First-principles data

Calculations on orthorhombic manganese metagermanate (#61) with optB88-vdW yield a formation energy from the elements of -1.72 eV/atom.
Calculations on orthorhombic Cs2HgSn3Se8 (#19) with r2SCAN+D3 yield a formation energy from the elements of -0.72 eV/atom.
With r2SCANh, we obtain for hexagonal tungsten tetraboride (#194) a C33 of 1044 GPa, a C44 of 182 GPa and a C66 of 234 GPa.
Calculations on orthorhombic aluminum tungstate with BLYP yield a formation energy from the elements of -2.65 eV/atom.
In experiments on Na2W2O7 (Cmce), the volume is 14.36 Å³/atom (diffraction). Calculations on Na2W2O7 (Cmce) with PBEsol yield a V/N of 14.5 Å3/atom.
Experiment gives CsSmCdSe3 (Cmcm) a = 4.3, b = 15.779, c = 11.201 Å (153 K, diffraction, on the paper's own axes). Calculations on CsSmCdSe3 (Cmcm) with PBE0 yield a lattice parameter a of 4.343 Å, a b-axis lattice constant of 16.208 Å and a c of 11.312 Å.
With r2SCANh, we obtain for Ba2ZrS4 (I4/mmm) a computed VBM–CBM gap of 1.45 eV.
As measured, TiCo (Pm-3m) has a bulk modulus of 154 GPa. With vdW-DF3-opt2, we obtain for B2 TiCo (#221) a bulk modulus K of 174 GPa.
With revTPSS, we obtain for hexagonal Nd3Ga3Ge2O10S3 (#190) a formation energy from the elements of -2.15 eV/atom.
Measurements on AgInO2 (R-3m) find a smallest direct gap of 3.0 eV (3-layer polytype, powder, diffuse reflectance). With r2SCAN0, we obtain for delafossite silver indium oxide (on the r2SCAN structure) a computed min. direct gap of 3.57 eV.
Experiment gives La4InSbS9 (P41212) an optical gap of 2.07 eV. With PBE, we obtain for tetragonal La4InSbS9 (#92) a computed VBM–CBM gap of 2.26 eV.
Calculations on cubic ordered Ba0.5Sr0.5TiO3 (#225) with r2SCAN+rVV10 yield a lattice parameter a of 7.884 Å.
Calculations on ScOs2 (P63/mmc) with r2SCAN yield a formation energy from the elements of -0.42 eV/atom.
When AsI3 (R-3) is measured, the band gap is 2.31 eV (90 K, indirect, optical absorption). Calculations on rhombohedral arsenic triiodide (#148) with HSEsol yield a computed VBM–CBM gap of 2.89 eV.
In experiments on CdF2 (Fm-3m), the longitudinal speed of sound is 4.838 km/s (fluorite, 295 K, Hill average of single-crystal constants, ultrasonic pulse), the transverse speed of sound is 2.26 km/s (fluorite, 295 K, Hill average of single-crystal constants, ultrasonic pulse) and the Debye temperature is 328 K. Calculations on fluorite CdF2 (Fm-3m) with BEEF-vdW yield a longitudinal acoustic velocity (vL) of 4.48 km/s, a transverse elastic wave velocity of 2.08 km/s and a characteristic Debye temperature Θ of 279 K.
Experiment gives NdGaO3 (Pnma) a band gap of 3.8 eV (single crystal). Calculations on orthorhombic neodymium gallate with r2SCAN (remark: 4f levels left out) yield a computed VBM–CBM gap of 4.48 eV.
When ZrN (Fm-3m) is measured, the formation enthalpy is -365.5 kJ/mol (B1). Calculations on B1 zirconium nitride with rVV10 yield a formation energy from the elements of -1.78 eV/atom.
Experimentally, WCl4 (C2/m) has a formation enthalpy of -443.1 kJ/mol (298 K). With optB86b-vdW, we obtain for monoclinic tungsten tetrachloride (#12) a formation energy from the elements of -1.06 eV/atom.
With HSEsol, we obtain for topaz-OH (Al2SiO4(OH)2) (#62) a lattice parameter a of 8.904 Å, a b-axis lattice constant of 8.474 Å and a c of 4.634 Å.
Experimentally, GdCd4O(BO3)3 (Cm) has a volume of 12.04 Å³/atom (293 K, diffraction). Calculations on monoclinic GdCd4O(BO3)3 (#8) with revPBE+D3 yield a V/N of 12.2 Å3/atom.
With HSE06, we obtain for cristobalite-type boron phosphate (#82) (on the r2SCAN structure) a computed min. direct gap of 9.75 eV.
Measurements on CdGeP2 (I-42d) find a band gap of 1.8 eV. With DD-RSH-CAM with spin-orbit coupling, we obtain for chalcopyrite cadmium germanium phosphide (on the r2SCAN structure) a computed min. direct gap of 1.70 eV.
With r2SCAN, we obtain for MnGeAs2 (I-42d) a formation energy from the elements of -0.19 eV/atom.
In experiments on Fe2BP3O12 (P63/m), the volume is 11.49 Å³/atom (293 K, diffraction). Calculations on Fe2BP3O12 (P63/m) with revTPSS yield a V/N of 11.8 Å3/atom.